At the r2SCAN level, NaAsSe₂ in #9 shows an average volume per atom of 27 Å³/atom. Measurements on NaAsSe2 (Pc) find a volume of 25.47 Å³/atom (100 K, diffraction).

According to r2SCAN, Ca2TaMoO6 in P21/c has an average volume per atom of 12 Å³/atom.

At the r2SCAN+rVV10 level, Sr₂(SO₄)₂·H₂O in #152 shows an average volume per atom of 13 Å³/atom.

At the r2SCAN level, the Sc-Ti-Mn-Rh compound Sc₂Ti₂MnRh₅ in #166 shows an average volume per atom of 15 Å³/atom.